Computed values

As measured, unstrained AlCu (body-centered orthorhombic) has a density of 5.13 g/cm³. According to r2SCAN, AlCu in P6/mmm (uniaxial [1-100] strain of +2.4%) has a lattice parameter a of 5.067 Å, a crystallographic density Dx of 5.000 g/cm3, an average nearest-neighbor distance of 2.484 Å, a distance from aluminum to the closest atom in its first coordination shell of 2.463 Å, a longest Al bond length in the first coordination shell of 2.533 Å and an average transverse strain of -0.698 %.
At the LDA level, Bi3AlS6 in R3m shows a calculated band gap of 0.92 eV.
At the HSE06 level, RuSn4P4 in P1 shows a calculated band gap of 1.33 eV.
According to PBEsol, ZnAl2SnN4 in I-4 has an elastic constant C13 of 139.8 GPa, an elastic constant C33 of 239.9 GPa, an elastic constant C44 of 134.5 GPa, a Poisson's ratio (Hill) of 0.278, an isotropic aggregate VP of 7.578 km/s and a transverse acoustic velocity vT in polycrystalline form of 4.205 km/s.
According to r2SCAN, RhCu in P4mm has a crystallographic density Dx of 10.86 g/cm3, an average nearest-neighbor distance of 2.574 Å, a lattice parameter a of 2.674 Å, a cell parameter along the c axis of 10.68 Å and a ⟨d⟩ from the Rh site to its 12 NNs of 2.638 Å.
According to HSE12, PtAu5 in C2/m (under 4 GPa) has a DOS within ~0.2 eV of EF of 0.232 states/eV per atom.
At the MACE-MPA-0 (machine-learned potential) level, Nb3AsN in Pm-3m shows an isotropic shear modulus μ (Hill approximation) of 33.58 GPa, a polycrystalline Young's modulus (Hill) of 96.55 GPa, an elastic constant C11 of 379.3 GPa, an elastic constant C12 of 197.5 GPa, an elastic constant C44 of 14.63 GPa and a Poisson's ratio (Hill) of 0.438.
According to SevenNet-0 (machine-learned potential), TiFeCoGa in F-43m has a mean atomic volume of 12.3 Å³/atom.
At the rev-vdW-DF2 level, Ba2N2F in C2/c (+2% biaxial strain parallel to (001), zero out-of-plane strain) shows a DOS within ~0.2 eV of EF of 0.401 states/eV per atom.
At the WC level, Ca2LaRuO6 in P-1 (remark: not the ground state; doubtful: the gap is so narrow that the bands may be crossed or inverted) shows a calculated band gap of 0.09 eV.
At the r2SCAN+SOC level, ordered In0.5Al0.5Sb0.25As0.75 in P-4m2 (uniaxial [001] strain of +1.5%) shows a calculated lowest direct band-gap energy E_dir of 0.537 eV.
At the PET-MAD-S 1.6 (machine-learned potential) level, Al2AsBi in I-42d shows a mean atomic volume of 27.2 Å³/atom.
According to r2SCAN, ordered In0.25Ga0.75As0.5Sb0.5 in R3m (+1.5% (11-20) biaxial strain) has an E_strain of 4.402 meV/atom and an average in-plane stress (tensile positive) of 1.726 GPa.
At the LDA level, Au2B in P63/mmc shows a DOS within ~0.2 eV of EF of 0.311 states/eV per atom.
At the HSE06 level, CsInS2 in R-3m (lattice parameters set to TlInS2 values) shows a calculated band gap of 3.30 eV.
At the PBEsol level, Ba2La2O2SeS2 in C2/m shows a mean atomic volume of 25.9 Å³/atom.
According to HSE06, HgSc2Se2Te2 in C2 has a ⟨d⟩ from the Sc site to its 4 NNs of 2.683 Å.
According to r2SCAN+SOC, WMoN in P4/nmm has a mean atomic volume of 11.9 Å³/atom.
According to EAM (force field), Ti3Cu2 in I4/mmm (under 2 GPa) (remark: without LO-TO splitting) has a maximum zone-center phonon frequency (no LO-TO splitting) of 294 cm-1.
According to r2SCAN, ordered Mg0.4Zn0.6Se0.6Te0.2S0.2 in Cm has a CBM effective mass of 0.17 m₀.
When unstrained AlP (F-43m) is measured, the electronic permittivity is 7.54. When unstrained AlP (zincblende, F-43m) is measured, the refractive index is 3.027 (300 K). At the r2SCAN+D3(BJ)-ATM level, zincblende AlP in F-43m (sheared by +1.5% between the [110] and [001] axes) shows a minimum optical phonon frequency ω_min at the Γ point (imaginary modes negative) of 442.6 cm-1, a ⟨ε∞⟩ of 7.319 and a mean long-wavelength refractive index of 2.705.
According to optB88-vdW, Ba2SrNa in Cmm2 (lattice parameters set to Ba2SrCa values) has a calculated band gap of 0.00 eV.
According to PBEsol, Li5TaO5 in C2/m (remark: without LO-TO splitting) has a maximum zone-center phonon frequency (no LO-TO splitting) of 739 cm-1.
At the SevenNet-l3i5+D3(BJ) (machine-learned potential) level, InBN2 in P-4m2 shows an elastic constant C44 of 85.31 GPa, a Poisson's ratio (Hill) of 0.293, an isotropic aggregate VP of 7.304 km/s, a transverse acoustic velocity vT in polycrystalline form of 3.954 km/s and a θD^el of 607.5 K.